First-principles data

| crystal | space group | case | method | remark | result | measured |
|---|---|---|---|---|---|---|
| TiNbSe4 | C2/m, No. 12 | - | hybrid DFT (HSE06) | doubtful: it includes the strain energy of another functional's geometry | E_f -0.83 eV per atom | - |
| SnGeSe2 | - | neutral Ge vacancy (V_Ge) (site 1 of 2) in a sheet, supercell of 32 atoms | hybrid DFT (HSE06) | doubtful: the k-mesh, or the interpolation on it, may be too coarse | ionization potential (IP) 4.75 eV | - |
| Pt2Pd8Bi(1 0 0) | C2/m, No. 12 | t_film = 6.9 Å | DFT-LDA | - | work function 5.47 eV | - |
| CdHgSTe | Pm, No. 6 | - | hybrid DFT (HSE06) | - | calculated largest energy gap near the Fermi level 0.473 eV; calculated highest occupied to lowest unoccupied eigenvalue gap 0.473 eV | - |
| Al2B3As3Sb2 | C2, No. 5 | Ga on the Al site (Ga_Al) (site 2 of 2), site fraction 1/10 | DFT (r2SCAN) | - | unit cell dimension a 5.275 angstrom; length of lattice vector b 27.53 angstrom; lattice constant c 3.706 angstrom; average distance from the impurity site to the 4 nearest atoms 2.486 angstrom; volume change per atom -0.136 % | - |
| CdHgZn2Se4 | Pm, No. 6 | - | DFT (PBEsol) | - | Hill shear modulus 19.39 GPa; Young's modulus E in the Hill approximation 52.19 GPa; largest normal-mode wavenumber at the simulation cell's Brillouin-zone center 210.3 cm^-1; Poisson's ratio (Voigt–Reuss–Hill average) 0.346; polycrystalline longitudinal sound velocity 3.638 km s⁻¹; transverse acoustic velocity vT in polycrystalline form 1.767 km s⁻¹ | - |
| CaPd2Sn(0 1 0) | Pmmn, No. 59 | t_film = 10.2 Å | DFT (r2SCAN) | - | work function 3.89 eV | - |
| CoNi4Cu3 | P2/m | neutral N interstitial, 32-atom cell | DFT (r2SCAN) | - | largest host-atom relaxation distance 0.107 angstrom | - |
| laurionite-type BaHOCl(0 1 0) | - | t_film = 7.1 Å | hybrid DFT (HSE06) | - | ionization potential (IP) 6.38 eV | - |
| ZrTiFe2 | P4/mmm, No. 123 | - | hybrid DFT (HSE06) | - | density of states N(E) averaged over approximately EF ± 0.2 eV 0.163 states/eV per atom; average vF 5.474 10⁵ m/s | - |
| Ba2LaRuO6 | P-1, No. 2 | Br on the Ru site (Br_Ru), site fraction 1/4 | r²SCAN+rVV10 | not the ground state | calculated largest energy gap near the Fermi level 0.800 eV; calculated highest occupied to lowest unoccupied eigenvalue gap 0.800 eV | - |
| Pb2SeTe | Pmn21, No. 31 | - | HLE16 | - | calculated electronic band gap 1.48 eV | PbSe0.5Te0.5 (alloy, Fm-3m): band gap = 0.3 eV (300 K, optical gap) |
| Cd3HgTe4 | P3m1 | (11-20) surface, 11.5 Å film | DFT (r2SCAN) | - | ionization potential (IP) 5.47 eV | - |
| BaSrSn2F12 | R-3m, No. 166 | - | HSE06+BSE | - | binding energy of the lowest zero-momentum exciton 2.053 eV; first bright exciton energy EX 6.017 eV; E_onset (α = 10 μm⁻¹) 5.837 eV; optical reflectance for 589 nm light 4.882 %; index of refraction at 589 nm 1.567 | - |
| Ti5Sb3(1 0 1) | I4/mcm, No. 140 | t_film = 7.2 Å | DFT-LDA | doubtful: it includes the strain energy of another functional's geometry | surface energy γ 1.34 J/m2 | - |
| TiCoAl4(0 1 0) | Amm2, No. 38 | t_film = 3.9 Å | DFT-LDA | - | density of states N(E) averaged over approximately EF ± 0.2 eV 0.745 states/eV per atom | - |
| zirconium orthogermanate | I41/amd, No. 141 | - | DFT (PBEsol) | - | lowest ω_opt(Γ) (< 0 if imaginary) 99.05 cm^-1 | - |
| indium gallium zinc oxide | R3m, No. 160 | Ir on the In site (Ir_In), site fraction 1/7 | r²SCAN+D3(BJ)-ATM | doubtful: it includes the strain energy of another functional's geometry | substitution energy 3.24 eV | - |
| AlB3N4 | P-43m, No. 215 | neutral Al vacancy (V_Al), supercell of 64 atoms | DFT (r2SCAN) | - | net magnetic moment of the simulation cell (spin only) 3 Bohr magnetons | - |
| Hf2Co4Ga3(0 1 0) | C2/m, No. 12 | t_film = 8.6 Å | DFT (r2SCAN) | doubtful | work function 4.27 eV | - |
| TiPdGe | P-62m | - | r²SCAN+SOC | doubtful: the average over energy may be far from the value at the Fermi level itself, and can even change the other way | density of states N(E) averaged over approximately EF ± 0.4 eV 0.579 states/eV per atom | - |
| Ag5Se | P-62m, No. 189 | neutral Se vacancy (V_Se), supercell of 36 atoms | hybrid DFT (HSE06) | - | density of states N(E) averaged over approximately EF ± 0.4 eV 0.161 states/eV per atom | - |
| ZnGa2SnN4 | Pmm2 | neutral Ga vacancy, 32-atom cell, from the pure elements | hybrid DFT (HSE06) | doubtful: it includes the strain energy of another functional's geometry | E_f 7.03 eV | - |
| TiWPt2Al4 | Pmm2, No. 25 | Zn on the Al site (Zn_Al) (site 2 of 4), site fraction 1/16 | DFT (r2SCAN) | - | substitution energy 0.61 eV | - |